Li_i⁰ in Li2BaMnV2O8 (No. 147) (supercell of 42 atoms) was studied in r2SCAN+rVV10 (remark: doubtful), where its computed width of the largest electronic gap close to EF equals 1.675 eV.

ordered Cs0.2Rb0.8I (No. 166) was studied in HSE06, where its computed width of the largest electronic gap close to EF equals 4.793 eV and its computed energy of the lowest unoccupied state relative to the highest occupied state equals 4.793 eV.

Within r2SCAN+D3(BJ), Se_O (6-fold site) in Cs2CaCd2O4 (No. 12) (site fraction 1/12) is found to have a computed width of the largest electronic gap close to EF of 1.764 eV and a computed energy of the lowest unoccupied state relative to the highest occupied state of 1.764 eV.

Se substituting for O (site 1 of 2) in SrHfO3 (Pnma) (1 in 24) was studied in r²SCAN, where its computed width of the largest electronic gap close to EF equals 4.033 eV and its computed energy of the lowest unoccupied state relative to the highest occupied state equals 4.033 eV. When SrHfO3 (Pnma) is measured, the band gap is 6.1 eV (film, spectroscopic ellipsometry).

Within B3PW91, MgVO2 (No. 12) is found to have a computed width of the largest electronic gap close to EF of 3.158 eV, a computed energy of the lowest unoccupied state relative to the highest occupied state of 3.158 eV and a maximum local spin moment of 2.540 μ_B.

Within r²SCAN, Na_Mo (site 2 of 2) in alpha-NiMoO4 (site fraction 1/4) (remark: doubtful) is found to have a computed width of the largest electronic gap close to EF of 0.559 eV and a computed energy of the lowest unoccupied state relative to the highest occupied state of 0.559 eV. Experimentally, undoped NiMoO4 (C2/m) has a band gap of 2.0 eV.

Within TASK, ordered ZnS0.25Te0.75 (No. 121) is found to have a computed width of the largest electronic gap close to EF of 2.619 eV and a computed energy of the lowest unoccupied state relative to the highest occupied state of 2.619 eV.

Mn_Cu in Na5CuO2S (No. 123) (site fraction 1/4) was studied in HSE06, where its computed width of the largest electronic gap close to EF equals 1.814 eV, its computed energy of the lowest unoccupied state relative to the highest occupied state equals 1.814 eV, its M_tot per cell equals 4 μ_B and its maximum local spin moment equals 3.966 μ_B.

monoclinic InVO4 (No. 12) was studied in DD-r2SCANH, where its computed width of the largest electronic gap close to EF equals 5.858 eV and its computed energy of the lowest unoccupied state relative to the highest occupied state equals 5.858 eV.

Zn_i⁰ in spinel CdIn2O4 (supercell of 28 atoms) was studied in HSE06, where its computed width of the largest electronic gap close to EF equals 1.734 eV and its computed energy of the lowest unoccupied state relative to the highest occupied state equals 0.000 eV.

S_O (site 1 of 3) in CaSeO4 (No. 64) (site fraction 1/16) was studied in r²SCAN, where its computed width of the largest electronic gap close to EF equals 3.320 eV and its computed energy of the lowest unoccupied state relative to the highest occupied state equals 3.320 eV.

Pb_In (next to 1 P and 3 S) in In5P3S3 (No. 6) (site fraction 1/15) was studied in HSE06 (remark: doubtful: a hybrid seldom loses a moment, so this one has probably kept a false state from its start), where its computed width of the largest electronic gap close to EF equals 0.991 eV, its computed energy of the lowest unoccupied state relative to the highest occupied state equals 0.000 eV, its M_tot per cell equals 0.000 μ_B and its maximum local spin moment equals 0.000 μ_B.

Ge_P (site 1 of 4) in ordered AlP0.625Sb0.375 (No. 38) (site fraction 1/20) was studied in TASK, where its computed width of the largest electronic gap close to EF equals 1.401 eV and its computed energy of the lowest unoccupied state relative to the highest occupied state equals 0.000 eV.

Hf_Ti (5-fold site) in Ti3SiO8 (No. 8) (site fraction 1/9) was studied in LDA+U, where its computed width of the largest electronic gap close to EF equals 3.281 eV and its computed energy of the lowest unoccupied state relative to the highest occupied state equals 3.281 eV.

O substituting for C (site 1 of 5) in SiC (P3m1) (1 in 35) was studied in GGA-PBEsol, where its computed width of the largest electronic gap close to EF equals 1.426 eV. In experiments on undoped SiC (4H polytype, P63mc), the band gap is 3.26 eV.

Within HSE06, Hf substituting for Al in ZnAl2O4 spinel (Fd-3m) (1 in 16) is found to have a computed width of the largest electronic gap close to EF of 5.524 eV and a computed energy of the lowest unoccupied state relative to the highest occupied state of 0.000 eV.

N_O in Fr4OCl2 (No. 139) (site fraction 1/5) was studied in r²SCAN (remark: doubtful: the moment doesn't fit the electron count, so bands are partly filled on this k-mesh), where its computed width of the largest electronic gap close to EF equals 0.592 eV and its computed energy of the lowest unoccupied state relative to the highest occupied state equals 0.000 eV.

Ga substituting for In in InAl6Sb7 (R3m) (1 in 4) was studied in HSE06, where its computed width of the largest electronic gap close to EF equals 1.504 eV and its computed energy of the lowest unoccupied state relative to the highest occupied state equals 1.504 eV.

Within DD-r2SCANH, Ga_In⁰ (site 5 of 5) in In5Ga3Te2Se6 (No. 156) (supercell of 48 atoms) is found to have a computed width of the largest electronic gap close to EF of 0.976 eV and a computed energy of the lowest unoccupied state relative to the highest occupied state of 0.976 eV.

Within vdW-DF3-opt1, a neutral N vacancy (next to 1 Al and 5 Sc) in YSc4AlN6 (Pm) (24-atom cell) is found to have a computed width of the largest electronic gap close to EF of 0.526 eV and a computed energy of the lowest unoccupied state relative to the highest occupied state of 0.000 eV.

Mn_Sc in Sc4C3 (No. 220) (site fraction 1/16) was studied in HSEsol, where its computed width of the largest electronic gap close to EF equals 0.529 eV, its computed energy of the lowest unoccupied state relative to the highest occupied state equals 0.000 eV, its M_tot per cell equals 4 μ_B and its maximum local spin moment equals 3.583 μ_B.

Within HSE06, Vac_Al⁰ (site 1 of 3) in Ga5Al3P2As6 (No. 6) (supercell of 32 atoms) (remark: doubtful) is found to have a computed width of the largest electronic gap close to EF of 0.975 eV and a M_tot per cell of 1 μ_B.

Within DSH, S substituting for O (site 2 of 4) in ScCu4In3O8 (P2/m) (1 in 16) is found to have a computed width of the largest electronic gap close to EF of 2.630 eV and a computed energy of the lowest unoccupied state relative to the highest occupied state of 2.630 eV.

Li2TaO3 (No. 70) was studied in HSE06, where its computed width of the largest electronic gap close to EF equals 2.767 eV and its computed energy of the lowest unoccupied state relative to the highest occupied state equals 1.593 eV.